HSE06@PBE run on LiNbO₂ in P6₃/mmc, +1% isotropic strain within the (0001) plane finished: calculated smallest direct gap = 2.300 eV
r²SCAN run on BaB₆ in Pm3̄m (remark: without LO-TO splitting) finished: top optical phonon = 1111 cm-1
GGA-PBE run on BiSb₃S₆, two-dimensional structure (remark: doubtful) finished: electron affinity = 5.17 eV
GGA-PBEsol run on CsAlSiO4 in Pna21, +1.2% shear strain between [010] and [001] finished: mean distance to the nearest neighbour = 1.853 Å, shortest distance from Al to its first shell of neighbours = 1.742 Å, longest distance from Al to its first shell of neighbours = 1.772 Å
GGA-PBE run on cubic Ti₃Sb, -2.4% [001] uniaxial strain finished: volume = 17.6 Å³/atom; vs experiment: unstrained Ti3Sb (Pm-3n): volume 17.76 Å³/atom (diffraction)
MACE-MPA-0 (machine-learned potential) run on WC-type MoN in P6̄m2 (remark: without LO-TO splitting) finished: top optical phonon = 520 cm-1
GGA-PBEsol run on β-tridymite SiO2 in P63/mmc, +1.2% biaxial strain in the (0001) plane (remark: doubtful) finished: hole mass (harmonic mean over directions) = 1.492 m_e
GGA-PBE run on SrZrCu₄Si₄ in P4mm finished: volume = 16.0 Å³/atom
LDA run on Rb3LiO2 in Pn-3m finished: hole mass (harmonic mean over directions) = 2.830 m_e
GGA-PBEsol run on ZnTe in P63mc, +2% biaxial strain in the (0001) plane, other dimensions held finished: calculated band gap = 1.03 eV; vs experiment: unstrained ZnTe (zinc blende, F-43m): band gap 2.25 eV
HSE06@PBE run on Sn2S3Se in P3m1 finished: calculated band gap = 1.25 eV
MACE-MPA-0 (machine-learned potential) run on Sr₂ZrFeO₆ in Fm3̄m, under uniaxial strain of +1.6% in the [110] direction, other dimensions fixed finished: energy relative to the unstrained cell = 1.853 meV/atom, uniaxial stress, positive in tension = 2.789 GPa
GGA-PBE run on Ge₂SiC in Pmm2, -1% [010] uniaxial strain finished: longest distance from Ge to its first shell of neighbours = 2.514 Å, mean transverse strain = 0.244 %
PBE+D2 run on ZnSiN₂ in P3m1 (remark: without LO-TO splitting) finished: top optical phonon = 1002 cm-1
GGA-PBEsol run on Ge₅Si₃ in Cm, +3% isotropic strain within the (001) plane finished: energy relative to the unstrained cell = 18.33 meV/atom, mean in-plane stress, positive in tension = 4.282 GPa
PET-OMAD-S (machine-learned potential) run on ZrTaTi₂Si₄ in Pmmm (remark: without LO-TO splitting) finished: top optical phonon = 392 cm-1